First-principles data

formula	space group	case	method	result	measured
LaGaSbBi	P21	-	PBEsol	lattice constant a 4.372 Å; lattice constant b 4.453 Å; lattice constant c 11.67 Å	-
tetragonal B2Ir5Mg2Ti	P4/mbm, no. 127	-	r2SCAN	lattice constant a 9.461 Å; lattice constant c 2.945 Å	-
InGaSe3	Cmc21	-	r2SCAN+D3(BJ)	lattice constant a 3.929 Å; lattice constant b 20.23 Å; lattice constant c 6.446 Å; density 5.464 g/cm³; mean distance to the nearest neighbour 2.458 Å; mean spacing of the layers 10.12 Å	-
orthorhombic Al2Cu3Y	Cmcm, no. 63	Lu-for-Y substitution, 1/4 substitution	r2SCAN	lattice constant a 9.445 Å; lattice constant b 7.766 Å; lattice constant c 5.240 Å; mean distance from the doped site to its 19 nearest neighbours 3.248 Å; change in volume per atom -1.588 %	-
rhombohedral F3SeSr3	R-3, no. 148	-	HSE06	lattice constant a 7.305 Å; lattice constant c 21.10 Å	-
trigonal Pt2S3Se3Zr	P3m1, no. 156	Te-for-Se substitution (site 2 of 3), 1/12 substitution	r2SCAN+D3(BJ)	lattice constant a 3.669 Å; lattice constant c 16.70 Å; mean distance from the doped site to its 3 nearest neighbours 2.612 Å; change in volume per atom 1.344 %	-
orthorhombic Cd2HgTe4Zn	Amm2, no. 38	B-for-Zn substitution, 1/4 substitution	r2SCAN	lattice constant a 4.578 Å; lattice constant b 9.059 Å; lattice constant c 12.75 Å; mean distance from the doped site to its 4 nearest neighbours 2.397 Å; change in volume per atom -1.536 %	-
Mo4S8Se2Ti	-	two-dimensional crystal	PBEsol	lattice constant a 3.186 Å; lattice constant b 13.96 Å; height between the outermost atoms 3.321 Å	-
tetragonal Co2Si2Zr	I4/mmm, no. 139	-	r2SCAN	lattice constant a 3.718 Å; lattice constant c 9.607 Å	-
orthorhombic BaNiO5Yb2	Immm, no. 71	-	PBEsol	lattice constant a 3.679 Å; lattice constant b 5.616 Å; lattice constant c 11.08 Å; density 9.023 g/cm³; mean distance to the nearest neighbour 2.161 Å; shortest distance between two atoms 1.839 Å	a = 3.745, b = 5.707, c = 11.04 Å (diffraction, on the paper's own axes)
MnRhCoSi	F-43m	Ni substituting for Co, 1 in 8	r2SCAN	lattice constant a 5.804 Å; mean distance from the doped site to its 8 nearest neighbours 2.538 Å; change in volume per atom 0.454 %	-
Y3Ru2Ni	P4/mmm	-	r2SCAN	lattice constant a 3.408 Å; lattice constant c 10.03 Å	-